Calculated properties

With DFT (LDA), we obtain for MgZnSn₄O₁₀ (No. 38) a volume of 13.1 Å³ per atom.
Calculations on Li₃Fe₃PdO₈ (No. 166) (under biaxial strain of -1.6% in the (0001) plane) with DFT-PBEsol yield a volume of 9.6 Å³ per atom.
With MACE-MPA-0 (machine-learned potential), we obtain for MgSnO3 (Pm-3m) a volume of 13.0 Å³ per atom.
Calculations on PbBeS₂ (No. 140) with r2SCAN+rVV10 yield a volume of 19.0 Å³ per atom.
With DFT-PBEsol, we obtain for Cd₂HgZn₃Te₆ (No. 156) a volume of 31.1 Å³ per atom.
With DFT-PBE, we obtain for gallia (Ga₂O₃) (No. 148) a volume of 10.7 Å³ per atom. Experimentally, Ga2O3 (C2/m) has a volume of 10.44 Å³/atom (273 K, diffraction).
With GFN1-xTB (tight binding), we obtain for Ti₃CN₂ (No. 71) a volume of 9.4 Å³ per atom.
Calculations on ZrCrN₂ (No. 123) with PET-OMat-S (machine-learned potential) yield a volume of 10.9 Å³ per atom.
Calculations on Cd2SSe (P3m1) with PBE+D3 yield a volume of 26.9 Å³ per atom.
Calculations on rock salt silver monofluoride (under biaxial strain of +0.75% in the (001) plane) with PET-MAD-S 1.6 (machine-learned potential) yield a volume of 15.0 Å³ per atom. Experimentally, unstrained AgF (Fm-3m) has a volume of 14.89 Å³/atom (diffraction).
With PET-OMat-S (machine-learned potential), we obtain for tantalum(V) oxide (Ta₂O₅) (No. 25) a volume of 12.8 Å³ per atom. Experimentally, Ta2O5 (Pmmm) has a volume of 12.73 Å³/atom (diffraction).
With AM05, we obtain for BBiO₄ (No. 82) a volume of 13.7 Å³ per atom.
With DFT-PBE, we obtain for Ba₃BAsO₃ (No. 194) a volume of 23.4 Å³ per atom. Experiment gives it a volume of 22.50 Å³/atom (diffraction).
With PET-OMat-S (machine-learned potential), we obtain for CoAuAl₆ (No. 187) a volume of 16.0 Å³ per atom.
Calculations on Mg₃Er₂Co₂ (No. 62) with DFT-PBE yield a volume of 20.0 Å³ per atom.
Calculations on Li₂SbOF₅ (No. 144) (under biaxial strain of -1.6% in the (0001) plane) with MACE-MPA-0 (machine-learned potential) yield a volume of 11.6 Å³ per atom.
Calculations on mercury(I) bromide (HgBr) (No. 139) with r2SCAN+D4 yield a volume of 30.7 Å³ per atom. In the lab, HgBr (I4/mmm) shows a volume of 30.00 Å³/atom (diffraction).
With rev-vdW-DF2, we obtain for ZrTiS₃Se (No. 156) (-1% uniaxial deformation along [112̄0]) a volume of 21.1 Å³ per atom.
Calculations on Ba2ZrSnO6 (Fm-3m) with rigid-ion Morse (force field) yield a volume of 14.4 Å³ per atom.
With LAK, we obtain for CoNiAl (F-43m) (remark: doubtful) a volume of 14.3 Å³ per atom.
With DFT-r2SCAN, we obtain for cobalt metal (Co) (No. 225) (nonmagnetic calculation) a volume of 9.9 Å³ per atom. In experiments on Co (Fm-3m), the volume is 11.13 Å³/atom (291 K, diffraction).
With PET-MAD-S 1.6 (machine-learned potential), we obtain for Hf₂Ta₃C₅ (No. 12) (-2% uniaxial deformation along [010]) a volume of 11.4 Å³ per atom.
With rev-vdW-DF2, we obtain for ordered GeS₀.₁₂₅Se₀.₈₇₅ (No. 6) (-2.4% uniaxial deformation along [010]) a volume of 23.2 Å³ per atom.
With DFT-PBEsol, we obtain for TiSi₃O₈ (No. 156) (+2.4% uniaxial deformation along [11̄00]) a volume of 18.9 Å³ per atom.
With MACE-MPA-0 (machine-learned potential), we obtain for KCo2Zn9 (P6/mmm) (at 6 GPa) a volume of 15.0 Å³ per atom.
Calculations on ordered Ga₀.₇₅Al₀.₂₅ (No. 139) (P = 8 GPa) with PET-OMat-S (machine-learned potential) yield a volume of 16.2 Å³ per atom.
Calculations on TaNb₃CN₃ (No. 25) (-0.5% uniaxial deformation along [001]) with PET-OMAD-S (machine-learned potential) yield a volume of 10.8 Å³ per atom.
With PET-OMAD-S (machine-learned potential), we obtain for ordered Al₀.₇₅Ga₀.₂₅Sb (No. 215) (under biaxial strain of -2% in the (001) plane) a volume of 28.4 Å³ per atom.
Calculations on BeZnO₂ (No. 31) (under biaxial strain of -3% in the (001) plane) with DFT-PBE yield a volume of 9.0 Å³ per atom.
Calculations on zirconium orthogermanate (ZrGeO₄) (No. 119) with r2SCAN+rVV10 yield a volume of 12.4 Å³ per atom. As measured, ZrGeO4 (I41/a) has a volume of 10.41 Å³/atom (diffraction).
With TPSS, we obtain for 4H-Ge (P63/mmc) a volume of 23.8 Å³ per atom. In experiments on Ge (Fd-3m), the volume is 22.63 Å³/atom (298 K, diffraction).
Calculations on CoFe (No. 74) with MACE-MPA-0 (machine-learned potential) yield a volume of 11.6 Å³ per atom. Experimentally, CoFe (Pm-3m) has a volume of 11.66 Å³/atom (diffraction).